First-principles data

With GGA-PBEsol, we obtain for ordered GaP0.4As0.4Sb0.2 in I-4m2 an effective mass of electrons of 0.04 m₀.
Calculations on HfPbSi4N8 in R3m with GFN1-xTB (tight binding) yield an effective mass of electrons of 0.48 m₀.
Calculations on an ultrathin sheet of Cd3Br4Cl2 in P-1 (1L nanosheet) with r2SCAN+D4 yield an effective mass of electrons of 0.41 m₀.
Calculations on an ultrathin sheet of HfSSe in P3m1 (1L nanosheet) with r²SCAN yield an effective mass of electrons of 0.39 m₀.
With vdW-DF-C09, we obtain for ordered Hf0.5Zr0.5Cl4 in P2 (remark: doubtful) an effective mass of electrons of 5.74 m₀.
With GGA-PBEsol, we obtain for antiperovskite Ca3NBi an effective mass of electrons of 0.13 m₀.
Calculations on Co2SbAsS2 in P2_1 with PW91 (remark: doubtful) yield an effective mass of electrons of 3.36 m₀.
Calculations on zinc-blende CdSe in F-43m with PBE+D4 yield an effective mass of electrons of 0.05 m₀. As measured, CdSe (F-43m) has an electron mass of 0.119 m_e (film, doped, 10.5 nm, 4.2 K, cyclotron resonance).
With SCAN, we obtain for ordered Mg0.5Cd0.5GeAs2 in I-4 an effective mass of electrons of 0.05 m₀.
Calculations on NbMoReS6 in Cm with LDA yield an effective mass of electrons of 0.86 m₀.
Calculations on an ultrathin sheet of beta-V2O5 (1L nanosheet) with PBE+D3(BJ) yield an effective mass of electrons of 0.71 m₀.
Calculations on an ultrathin sheet of gamma-InSe in R3m (1L nanosheet) with LDA (VWN) yield an effective mass of electrons of 0.17 m₀.
Calculations on ordered AlP0.75As0.25 in R3m with LDA yield an effective mass of electrons of 0.32 m₀.
Calculations on In3Se2S in Cm with rev-vdW-DF2 yield an effective mass of electrons of 0.07 m₀.
With PBE+D3(BJ), we obtain for an ultrathin sheet of SnHgSe2 in Cm (number of layers: 3) an effective mass of electrons of 0.25 m₀.
With PBE+D3(BJ), we obtain for ordered Si1.5Ge1.5N4 in C2 an effective mass of electrons of 0.38 m₀.